{"formula": "RbInS2", "sg": "R-3m", "xc": "mTASK", "orientationally averaged effective hole mass (harmonic average) [m0]": 0.805}
{"formula": "Ba2Sr2O3", "sg": "Cmm2", "xc": "LDA", "remark": "doubtful: the gap is so narrow that the bands may be inverted", "orientationally averaged effective hole mass (harmonic average) [m0]": 0.721}
{"formula": "YHTe2", "sg": "P2_1/m", "xc": "vdW-DF2", "orientationally averaged effective hole mass (harmonic average) [m0]": 0.401, "frequency of the highest optical mode at Γ in the computed cell [cm-1]": 1977}
{"formula": "MgZn2O3", "sg": "P3m1", "xc": "GGA-PBEsol", "remark": "doubtful", "orientationally averaged effective hole mass (harmonic average) [m0]": 0.611}
{"formula": "Ba2CaCdC4O12", "sg": "Pm", "xc": "PBEsol+D3(BJ)", "remark": "doubtful", "orientationally averaged effective hole mass (harmonic average) [m0]": 2.696}
{"formula": "Ba3Ca3SeS5", "sg": "Cm", "xc": "r²SCAN", "orientationally averaged effective hole mass (harmonic average) [m0]": 0.592, "frequency of the highest optical mode at Γ in the computed cell [cm-1]": 241.0, "E_mix (ref. BaCaS2 and BaCaSe2, both R-3m) [meV atom⁻¹]": 3.985}
{"formula": "CaSb2SnO6", "sg": "R3", "xc": "GGA-PBEsol", "remark": "doubtful", "orientationally averaged effective hole mass (harmonic average) [m0]": 8.723}
{"formula": "Ir4Se3SF4", "sg": "R3m", "xc": "r2SCAN+D3(BJ)", "orientationally averaged effective hole mass (harmonic average) [m0]": 0.856, "frequency of the highest optical mode at Γ in the computed cell [cm-1]": 425.9, "E_mix (ref. IrSF and IrSeF, both R3m) [meV atom⁻¹]": 0.129}
{"formula": "CsKH2I4", "sg": "I422", "xc": "GGA-PBEsol", "orientationally averaged effective hole mass (harmonic average) [m0]": 0.812, "shear modulus (VRH average) [GPa]": 3.65, "E_VRH [GPa]": 9.72, "C11 [GPa]": 14.97, "C12 [GPa]": 12.27}
{"formula": "InAlS2", "sg": "C2/c", "xc": "SG4", "remark": "doubtful: the gap is so narrow that the bands may be inverted", "orientationally averaged effective hole mass (harmonic average) [m0]": 0.473}
{"formula": "CdZn3Si2O8", "sg": "R-3m", "xc": "GGA-PBEsol", "orientationally averaged effective hole mass (harmonic average) [m0]": 1.097, "shear modulus (VRH average) [GPa]": 61.87, "E_VRH [GPa]": 167.6, "C11 [GPa]": 287.4, "C12 [GPa]": 147.1}
{"formula": "Ga2AlPAs2", "sg": "Cm", "xc": "r²SCAN", "orientationally averaged effective hole mass (harmonic average) [m0]": 0.210}
{"formula": "FrK3Br4", "sg": "Cmmm", "xc": "HISS+SOC", "remark": "doubtful", "orientationally averaged effective hole mass (harmonic average) [m0]": 1.357}
{"formula": "MgCdPb2P4", "sg": "I-4", "xc": "LMBJ", "orientationally averaged effective hole mass (harmonic average) [m0]": 0.177}
{"formula": "MgZnSeTe", "sg": "R3m", "xc": "GGA-PBEsol", "orientationally averaged effective hole mass (harmonic average) [m0]": 0.249, "shear modulus (VRH average) [GPa]": 18.14, "E_VRH [GPa]": 48.42, "C11 [GPa]": 81.31, "C12 [GPa]": 37.49}
{"formula": "Li2Nb2Se3O", "sg": "P3m1", "xc": "MS-PBEl", "orientationally averaged effective hole mass (harmonic average) [m0]": 0.934}
{"formula": "Mg2SnSiP4", "sg": "I-4", "xc": "mTASK", "orientationally averaged effective hole mass (harmonic average) [m0]": 0.511}
{"formula": "KNa2VO8", "sg": "I-42m", "xc": "LDA+U", "orientationally averaged effective hole mass (harmonic average) [m0]": 3.889}
{"formula": "NaBaOH", "sg": "P4/nmm", "xc": "GGA-PBEsol", "remark": "doubtful", "orientationally averaged effective hole mass (harmonic average) [m0]": 1.362}
{"formula": "Li2GaBTe4", "sg": "I-4", "xc": "r²SCAN", "orientationally averaged effective hole mass (harmonic average) [m0]": 0.354}
{"formula": "Sr4Te2Br3Cl", "sg": "Cm", "xc": "rVV10", "remark": "doubtful", "orientationally averaged effective hole mass (harmonic average) [m0]": 0.713}
{"formula": "Cs4OBrI", "sg": "I4mm", "xc": "MGGAC", "remark": "doubtful", "orientationally averaged effective hole mass (harmonic average) [m0]": 1.201}
{"formula": "Rb5NaO2Te", "sg": "P4/mmm", "xc": "r²SCAN", "remark": "doubtful", "orientationally averaged effective hole mass (harmonic average) [m0]": 2.562}
{"formula": "Zr3Sn2S5Se5", "sg": "P3m1", "xc": "r2SCAN+rVV10", "orientationally averaged effective hole mass (harmonic average) [m0]": 0.293}
{"formula": "La6CoO12", "sg": "R-3", "xc": "HSE", "orientationally averaged effective hole mass (harmonic average) [m0]": 3.122, "maximum site-projected spin moment [μ_B]": 2.507}
{"formula": "ZnP2", "sg": "I4_122", "observed": "ZnP2 (P21/c): hole mass 4.27 m_e (along a, exciton reflectivity and transmission spectra)", "xc": "MN15-L", "orientationally averaged effective hole mass (harmonic average) [m0]": 0.286}
{"formula": "LiCuInAlTeS3", "sg": "P1", "xc": "r²SCAN", "orientationally averaged effective hole mass (harmonic average) [m0]": 0.665, "frequency of the highest optical mode at Γ in the computed cell [cm-1]": 419.1, "E_mix (ref. LiCuInAlTe4 and LiCuInAlS4, both I-4) [meV atom⁻¹]": 30.57}
{"formula": "RbLiMgS2", "sg": "I-4m2", "xc": "TM", "orientationally averaged effective hole mass (harmonic average) [m0]": 1.306}
{"formula": "K3Nb2BiO9", "sg": "P-3m1", "xc": "vdW-DF3-opt1", "remark": "doubtful", "orientationally averaged effective hole mass (harmonic average) [m0]": 1.414}
{"formula": "Sn3S2Se4", "sg": "P3m1", "xc": "optB88-vdW", "orientationally averaged effective hole mass (harmonic average) [m0]": 0.597}
{"formula": "Cs2SrRuO6", "sg": "Fm-3m", "xc": "HSEsol", "remark": "doubtful", "orientationally averaged effective hole mass (harmonic average) [m0]": 3.890}
{"formula": "Zr2Sn3S10", "sg": "P-3m1", "xc": "optB88-vdW", "orientationally averaged effective hole mass (harmonic average) [m0]": 0.967}